crystal, space group, case, functional, remark, result, experiment
trigonal TiV2SiC4, P3m1, lattice fixed to that of Ta2TiSiC4, LDA+SOC, -, density of states within about 0.2 eV of the Fermi level 0.669 states/eV per atom, -
LaIr2B2N, I4/mmm, -, r2SCAN, -, "resistivity times mean free path, ρλ (along c) 23.74 10⁻¹⁶ Ω m²", -
rock-salt lead selenide, -, under biaxial strain of +1.2% in the (110) plane, HSE12, -, "calculated smallest direct gap 0.976 eV; energy relative to the unstrained cell 2.506 meV/atom; mean in-plane stress, positive in tension 1.126 GPa", "unstrained PbSe (rocksalt, Fm-3m): smallest direct gap 0.29 eV (300 K)"
rhombohedral thallium arsenic selenide, R3m, at a pressure of 1.5 GPa, r2SCAN, -, lowest optical phonon at the zone centre (negative if imaginary) 18.70 cm⁻¹; mean lattice thermal conductivity at 300 K 0.263 W/(m K); lattice thermal conductivity across the c axis at 300 K 0.267 W/(m K); lattice thermal conductivity along the c axis at 300 K 0.255 W/(m K); mean lattice thermal conductivity at 300 K with a single isotope of each element 0.263 W/(m K), "Tl3AsSe3 (R3m) at ambient pressure: thermal conductivity 0.35 W/(m K) (295 K); Tl3AsSe3 (hexagonal, R3m) at ambient pressure: thermal conductivity 0.35 W/(m K) (single crystal, 300 K)"
CdCu6Si, P-6m2, -, PBEsol, -, resistivity at 300 K 8.6 μΩ cm, -
rock-salt ScS, Fm-3m, "+3.6% uniaxial strain along [110], other dimensions held", TPSS, -, density of states within about 0.2 eV of the Fermi level 0.540 states/eV per atom; mean Fermi velocity 7.023 10⁵ m/s, -
tetragonal intermetallic CoMn8, I4/mmm, -, PET-OMat-S (machine-learned potential), not the ground state, energy of formation -0.02 eV per atom, -
trigonal ordered In0.5Al1.5NAs, P3m1, +3.6% shear deformation between [1-100] and [11-20], MACE-MPA-0 (machine-learned potential), without LO-TO splitting, top optical phonon 660 cm⁻¹, -
tetragonal manganese aluminum germanide (Mn2AlGe), I4mm, -, PBEsol, -, mean Fermi velocity 2.030 10⁵ m/s, -
tetragonal intermetallic HfSc3Ta4Ga4, I4mm, -4.5% axial strain in the [100] direction, PBEsol, without LO-TO splitting, top optical phonon 282 cm⁻¹, -
2H-silver indium oxide, P63/mmc, -, vdW-DF3-opt2, -, calculated band gap 0.29 eV, "AgInO2 (R-3m): optical gap 2.1 eV (from a Tauc plot, at an unstated temperature, by diffuse reflectance, on a powder)"
trigonal ordered LaAuSb0.5P0.5, P3m1, -, HSE06, -, calculated band gap 0.00 eV, -
rhombohedral calcium scandium niobium oxide (Ca2ScNbO6), R-3, -, vdW-DF3-opt2, without LO-TO splitting, top optical phonon 797 cm⁻¹, -
monoclinic rubidium strontium cadmium sulfide (Rb2SrCd2S4), C2/m, -, rev-vdW-DF2, doubtful, hole mass (harmonic mean over directions) 1.092 m_e, -
trigonal Ba3OS2, P-3m1, -, HSE06, -, energy of formation -2.32 eV per atom, -
tetragonal ordered In0.2Ga0.8P0.4As0.6, I-4m2, -, HSE06, -, calculated smallest direct gap 1.509 eV, -
tetragonal MgLuNO, P4/mmm, lattice fixed to that of LuFeNO, PBEsol, -, lowest optical phonon at the zone centre (negative if imaginary) 99.14 cm⁻¹, -
orthorhombic CdRb2I3Cl, Immm, -, r2SCAN+D3(BJ), -, mean electron mass 0.45 electron masses, -
trigonal strontium nickel fluoride (SrNi2F6), P-31m, -, HSE06, -, lowest optical phonon at the zone centre (negative if imaginary) 112.7 cm⁻¹, -
tetragonal intermetallic MoAu3Zn2, P4/mmm, -, LDA, -, volume 15.1 Å³ per atom, -
tetragonal strontium orthosilicate, I4/mmm, -, mBJ, -, hole mass (harmonic mean over directions) 1.409 m_e, -
tetragonal intermetallic Ti2PdCu, P4/mmm, lattice fixed to that of Sc2PdCu, MACE-MPA-0 (machine-learned potential), without LO-TO splitting, top optical phonon 185 cm⁻¹, -
tetragonal intermetallic Pt2Cu5Ni, I4/mmm, "(100) in-plane biaxial strain of +2%, no out-of-plane cell relaxation", r2SCAN+SOC, "doubtful: the average over energy may be far from the value at the Fermi level itself, and can even change the other way", density of states within about 0.2 eV of the Fermi level 0.712 states/eV per atom, -
trigonal Pt2ZrSSe5, P3m1, -, r2SCAN+D3(BJ), without LO-TO splitting, top optical phonon 317 cm⁻¹, -
cubic germanium monoxide, P213, -, rev-vdW-DF2, -, volume 14.6 Å³ per atom, -
monoclinic indium selenoiodide, C2/m, -, r2SCAN+D3(BJ), -, lowest optical phonon at the zone centre (negative if imaginary) 28.23 cm⁻¹, -
cubic ordered Hf0.5Zr0.5Cr2, F-43m, -, HSE03, -, density of states within about 0.4 eV of the Fermi level 0.579 states/eV per atom, -
ZnCu2, Fd-3m, -, LDA, -, density of states within about 0.2 eV of the Fermi level 0.359 states/eV per atom, -
orthorhombic barium orthostannate, Pbam, -, r2SCAN, -, hole mass (harmonic mean over directions) 1.813 m_e, -
orthorhombic AlGa3BAs5, Imm2, -, r2SCAN, -, mean electron mass 0.14 electron masses, -
hexagonal intermetallic SrCo3AlGa, P63/mmc, -, vdW-DF-cx, -, net moment 0.30 μB per atom, -
tetragonal intermetallic AlLaZnIn2, I4mm, -, SevenNet-0 (machine-learned potential), -, energy of formation -0.38 eV per atom, -